Simulation summary

As measured, unstrained NiPS3 (monoclinic layered honeycomb, C2/m) has an ordered moment of 1.05 μB (for Ni, quoted from earlier experiment). We ran LDA on nickel hexathiohypodiphosphate [C2/m, no. 12] (+1% [100] uniaxial strain) and found that its maximum local spin moment is 0.956 μ_B. When SrFe2O6 [P-31m] is calculated with mTASK (remark: not the ground state), the maximum local spin moment is 2.904 μ_B. When MoZrTi2O8 [P422] (at 3 GPa) is calculated with rMS-RPBEl, the maximum local spin moment is 1.646 μ_B. We ran PBEsol+SOC on NiZrO3 [R-3, no. 148] and found that its maximum local spin moment is 1.548 μ_B and its maximum absolute site-resolved orbital moment m_orb is 0.158 μ_B. When CrMnF6 [R-3] (on the lattice of CrNiF6) is calculated with HSE06, the maximum local spin moment is 3.715 μ_B. In experiments on NiMoO4 (C2/m), the ordered moment is 1.62 μB (for Ni, 1.5 K, neutron powder diffraction). When α-nickel(II) molybdate [C2/m, no. 12] is calculated with r2SCAN+rVV10, the maximum local spin moment is 1.656 μ_B. We ran LDA on LaNiO6Br [P312, no. 149] (parallel (FM) spin order) (remark: doubtful: this method may have relaxed the cell to another structure than the given one) and found that its maximum local spin moment is 0.000 μ_B. When SrMgCoGa2 [P4/mmm, no. 123] (spins antiparallel between neighbouring (001) planes) is calculated with r²SCAN, the maximum local spin moment is 0.504 μ_B. When MgCrF5 [C2/c] (on the lattice of MnCrF5) is calculated with HSE06, the maximum local spin moment is 2.867 μ_B. We ran GGA-PBEsol on neptunium(III) bromide [P63/m, no. 176] and found that its maximum local spin moment is 3.779 μ_B. When C12H14MnN4O14 [P-1, no. 2] (pressurized to 1 GPa) is calculated with HSE06, the maximum local spin moment is 4.160 μ_B. We ran LDA on MnTiCl6 [R-3, no. 148] (+2.25% [11-20]/[0001] shear strain) and found that its maximum local spin moment is 4.219 μ_B, its strain-induced change in total energy is 1.081 meV atom⁻¹ and its shear stress component is 0.762 GPa.